Computed values

At the SevenNet-l3i5 (machine-learned potential) level, InGaAlN₃ (indium gallium aluminum nitride) (space group P3m1, #156) shows a single-crystal elastic constant C44 of 60.76 GPa.
According to HSE06@PBE, a sheet of PbSe has a computed minimum direct energy gap of 1.585 eV.
At the LAK level, intermetallic Be₂Ir₄GaAl (space group R3̄m, #166) (-1.6% isotropic strain within the (0001) plane) shows an electronic DOS in a window of about ±0.2 eV centered on the Fermi energy of 0.215 states/eV per atom.
According to GLLB-SC, Cu₂InAlSe₄ (copper indium aluminum selenide) (space group I4̄, #82) has a hole eff. mass (directional harmonic avg.) of 0.282 m_e.
At the PBE+D3(BJ) level, BiNbBr₈ (bismuth niobium bromide) (space group C2/m, #12) (remark: without LO-TO splitting) shows a highest phonon wavenumber at q = 0 (without LO–TO splitting) of 277 cm^-1.
According to PBE0@PBE, a freestanding sheet of aluminum chloride (AlCl₃) (in-plane εxx = εyy = -1%) has a computed minimum direct energy gap of 7.901 eV.
At the DFT (PBE) level, La₂GaInO₆ (lanthanum gallium indium oxide) (space group P4/mmm, #123) shows a computed minimum direct energy gap of 2.282 eV.
According to SevenNet-l3i5 (machine-learned potential), a freestanding sheet of phosphorus (P) (in-plane εxx = εyy = +1.6%) has an E_strained − E_unstrained of 3.637 meV/atom and an average in-plane stress (tensile positive) of 0.920 N/m.
At the PET-MAD-S 1.6 (machine-learned potential) level, ordered Zr₀.₅Ti₀.₅H (space group Pm, #6) (+1.5% isotropic strain within the (001) plane) shows an E_strained − E_unstrained of 3.192 meV/atom and an average in-plane normal stress (+ tensile, − compressive) of 2.933 GPa.
At the DFT (PBE) level, delta-Pd₂Al₃ (+1.5% isotropic strain within the (112̄0) plane) shows an electronic DOS in a window of about ±0.2 eV centered on the Fermi energy of 0.234 states/eV per atom.
At the optB88-vdW level, Cs2PdBr3Cl (space group Amm2) (remark: doubtful) shows a hole eff. mass (directional harmonic avg.) of 3.896 m_e.
According to DFT (PBEsol), intermetallic Re₂Ag (space group Fmmm, #69) has a wavenumber of the lowest-lying optical phonon at the Brillouin zone centre (negative if imaginary) of -63.67 cm^-1.
At the DFT (LDA) level, rocksalt hafnium nitride (space group Fm3̄m, #225) shows an electronic DOS in a window of about ±0.2 eV centered on the Fermi energy of 0.309 states/eV per atom and an average electron speed at the Fermi level of 10.81 10⁵ m/s.
According to DFT (LDA), magnesium sulfide (MgS) (space group P6₃mc, #186) has a cell volume per atom of 22.4 Å^3/atom. As measured, MgS (Fm-3m) has a volume of 17.61 Å³/atom (diffraction).
According to DFT (PBEsol), NaMnAs (sodium manganese arsenide) (space group P4/nmm, #129) has a computed bandgap energy of 0.24 eV.
According to BLYP, B2 AuZn (space group Pm3̄m, #221) has a B0 of 84 GPa. In experiments on it, the bulk modulus is 138.4 GPa (single crystal, from measured elastic constants).
At the DFT (PBE) level, TaGe (tantalum germanide) (space group F4̄3m, #216) (remark: doubtful: the cell is unstable against strain in DFT) shows a single-crystal elastic constant C11 of 98.22 GPa, a single-crystal elastic constant C12 of 84.74 GPa and a single-crystal elastic constant C44 of -11.30 GPa.
According to revPBE, a sheet of MnBr2 (on the lattice of FeBr2) has a largest on-site spin moment of 4.431 μB.
At the DFT (PBEsol) level, Na3As-type sodium antimonide (keeping the Na₃Bi lattice) shows a mean NN distance of 3.158 Å and a mean Sb-site bond distance (CN = 11) of 3.350 Å.
According to WC, a freestanding sheet of VReTe₄ (vanadium rhenium telluride) has a computed minimum direct energy gap of 0.727 eV.
At the DFT (PBEsol) level, CaTiCo10 (space group P6/mmm) (-3% biaxial strain in the (0001) plane) (remark: doubtful) shows a net magnetic moment μ of 1.12 μ_B/atom.
At the DFT (PBEsol) level, Pb₂HfSnO₆ (lead hafnium tin oxide) (space group P4/mmm, #123) shows a lattice constant a of 4.103 Å, a c lattice constant of 8.133 Å, a theoretical density of 9.793 g/cm^3, a mean NN distance of 2.207 Å, a minimum first-shell coordination distance d_min of Hf of 2.045 Å and a longest center-to-vertex distance in the Hf coordination polyhedron of 2.052 Å.
According to DFT (PBE), Zn6S3Te2Se (space group P31m) has a computed minimum direct energy gap of 0.665 eV.
At the LAK level, In₂Ga₃Al₃N₈ (indium gallium aluminum nitride) (space group Pm, #6) (ordered Pm structure with 67% unlike-atom pairs) shows a computed bandgap energy of 1.82 eV.